DFT results

DFT (r2SCAN) gives rhombohedral LiAuH2 (space group R-3m, no. 166) ([11-20] axis strained by -3%, remaining dimensions unchanged) a lowest ω_opt(Γ) (< 0 if imaginary) of 226.0 cm^-1.
hybrid DFT (HSE06) predicts that hexagonal ZrO (space group P-62m, no. 189) (under +5.4% shear between [0001] and [1-100]) has a lowest ω_opt(Γ) (< 0 if imaginary) of 191.8 cm^-1.
HSE06+D3(BJ) predicts that monoclinic Zr3S3SeTe2 (space group Cm, no. 8) has a theoretical bandgap energy of 0.84 eV.
PET-MAD-S 1.6 (machine-learned potential) gives tetragonal BaMgAlSn2 (space group I-4m2, no. 119) (under +2.25% shear between [001] and [100]) (remark: without LO-TO splitting) a maximum zone-center phonon frequency (no LO-TO splitting) of 240 cm^-1.
PET-OMat-S (machine-learned potential) predicts that AlN (space group F-43m) (+3% biaxial strain in the (001) plane) has a mean atomic volume of 11.0 A^3/atom. In experiments on unstrained AlN (P63mc), the volume is 10.43 Å³/atom (diffraction).
hybrid DFT (HSE06) gives AlB4N4P (space group R3m) a theoretical bandgap energy of 0.44 eV.
hybrid DFT (HSE06) gives triclinic CuAgIn2Se2Te2 (space group P1, no. 1) (under +0.75% shear between [010] and [100]) a theoretical minimum direct band gap of 0.894 eV, an elastic strain energy of 0.131 meV/atom and a τ_shear of 0.192 GPa.
hybrid DFT (HSE06) gives tetragonal AgPt (space group P4/mmm, no. 123) (3/3 superlattice) a mean atomic volume of 16.2 A^3/atom.
DFT (LDA) gives tetragonal ZrCdGa2 (space group P4/mmm, no. 123) a mean atomic volume of 17.2 A^3/atom.
B3PW91 predicts that trigonal GaB2P3 (space group P3m1, no. 156) (P = 4 GPa) has a theoretical minimum direct band gap of 2.561 eV.
r²SCAN-L predicts that orthorhombic Al2Ga2SbAs3 (space group Pmm2, no. 25) (-0.75% equibiaxial strain in (001)) has an elastic strain energy of 0.347 meV/atom and an average in-plane stress (tensile positive) of -0.800 GPa.
SCAN predicts that trigonal Ga3AlP2Sb2 (space group P3m1, no. 156) has a density of electronic states g(E) within roughly 0.2 eV on either side of the Fermi level of 0.032 states/eV per atom.
PET-OMat-S+D3(BJ) (machine-learned potential) gives trigonal SiP (space group P-3m1, no. 164) (+1% equibiaxial strain in (0001)) a mean atomic volume of 19.4 A^3/atom. Experimentally, unstrained SiP (Cmc21) has a volume of 20.64 Å³/atom (293 K, diffraction).
DFT (r2SCAN) gives Ti6Cd2Cu (space group Fmmm) (remark: doubtful: the cell and its end members may not have kept one structure) an energy of mixing ΔE_mix (reference states: Ti2Cd and Ti2Cu, both in space group I4/mmm) of 46.80 meV/atom.
PET-OMAD-S (machine-learned potential) gives rhombohedral ordered Ga0.4Al0.6N (space group R3m, no. 160) (-3.6% (0001) biaxial strain, out-of-plane dimension fixed) an elastic strain energy of 45.69 meV/atom and an average in-plane stress (tensile positive) of -20.26 GPa.
DFT (r2SCAN) gives monoclinic In2AlGaSe4 (space group Cm, no. 8) an electron effective mass of 0.27 m₀.